PoO2 (space group Fm-3m, no. 225), +3% biaxial strain in the (001) plane | HISS+SOC | calculated band gap 2.15 eV
Mg3Mo2WRh6 (space group Cmmm, no. 65) | DFT (r2SCAN) | mean distance from Mo to its 12 nearest neighbours 2.739 Å
KNaC2N2 (space group C2/c) | DFT (r2SCAN) (remark: doubtful) | hole mass (harmonic mean over directions) 3.210 m_e
CdZn4S3Te2 (space group R3m), +1.5% biaxial strain in the (11-20) plane | DFT (PBEsol) | volume 24.1 Å³/atom
Y2ZnSi (space group Amm2) | DFT (r2SCAN) | formation energy -0.68 eV/atom
ZnS (space group P3m1, no. 156), -2% biaxial strain in the (11-20) plane | DFT (r2SCAN) (remark: without LO-TO splitting) | highest zone-center phonon frequency 353 cm-1; vs expt.: unstrained ZnS (F-43m): highest zone-centre phonon 277 cm⁻¹ (Raman scattering at room temperature)
RuAl3 (space group Pmmn) | DFT-LDA | calculated band gap 0.00 eV
Al4N3P (space group Pm, no. 6), +3% biaxial strain in the (001) plane | DFT (r2SCAN) | volume 13.0 Å³/atom